With r²SCAN, we obtain for Eu$_2$SiS$_4$ (europium(II) thiosilicate) (space group P2$_1$/m, no. 11) an atomic volume of 23.6 Å3/atom. Experiment gives Eu2SiS4 (P21/m) a volume of 23.94 Å³/atom (diffraction).

With r²SCAN, we obtain for BaSb$_3$O$_6$ (space group R$\bar{3}$, no. 148) (remark: the magnetic order is undecided) a magnetic moment of 0.10 μB/atom.

Calculations on Bi$_3$NaO$_4$Cl$_2$ (space group Amm2, no. 38) with HSE06 yield a theoretical direct band gap of 3.69 eV. As measured, Bi3NaO4Cl2 (alloy, I4/mmm) has a band gap of 3.04 eV (UV-vis diffuse reflectance).

With r2SCAN+rVV10, we obtain for Al$_3$Mn (space group I4/mmm, no. 139) a theoretical density of 3.95 g cm⁻³, an energy above the lowest-energy combination of other phases of 4 meV per atom, a crystal binding energy relative to isolated atoms of 3.89 eV per atom and a total density of states (TDOS) at E$_F$ of 0.39 per eV per atom. In the lab, Al3Mn (phase not stated) shows a density of 3.896 g/cm³ (X-ray).

Calculations on InAlB$_2$O$_6$ (space group R$\bar{3}$, no. 148) with r²SCAN yield a Raman shift of the strongest line above 50 cm⁻¹ of 502 1/cm, a scattering efficiency S of the strongest band at Raman shifts above 50 cm⁻¹ of 37.4 10⁻⁹ per cm and steradian, a Raman efficiency summed over all non-longitudinal modes above 50 cm⁻¹ of 70.7 10⁻⁹ per cm and steradian, an area fraction of the strongest peak in the Raman spectrum of 53 % and a highest Γ-point phonon frequency without LO–TO splitting of 1258 1/cm.

With r²SCAN, we obtain for In$_8$AuCa$_2$ (space group P4/mmm, no. 123) a bulk modulus B$_0$ of 48 GPa.

With r2SCANh, we obtain for BeMgSi$_2$As$_4$ (space group I$\bar{4}$, no. 82) a magnetic moment of 0.00 μB/atom.

With an index that was given by hand, we obtain for matsubaraite (Ti$_5$Sr$_4$Si$_4$O$_{22}$) (space group C2/m, no. 12) (gap: HSE06, wavelength: 633, pitch: 285, height: 316) (remark: with an index that was given by hand) a flat-lens zone efficiency at λ = 633 nm of 28 %, a film refractive index at 633 nm of 2.05 and a 633 nm k value of the film of 0.00.

With the bands' velocities (r2SCAN, with PBEsol's spin-orbit correction), we obtain for A15 V$_3$Sb a plasma energy ħω_p (r2SCAN) of 1.79 eV.

Calculations on Y$_2$Ge (space group Pnma, no. 62) with r²SCAN yield a bulk modulus B$_0$ of 67 GPa.

Calculations on BiGa$_2$As (space group P$\bar{4}$m2, no. 115) with r2SCAN+rVV10 yield a G of 33 GPa and a Young's modulus of 83 GPa.

With r²SCAN, we obtain for Cr$_3$Ta$_2$Si(11$\bar{2}$0) surface (space group P6$_3$/mmc, no. 194) (no spin) an E$_{vac}$ − E$_F$ of 3.95 eV.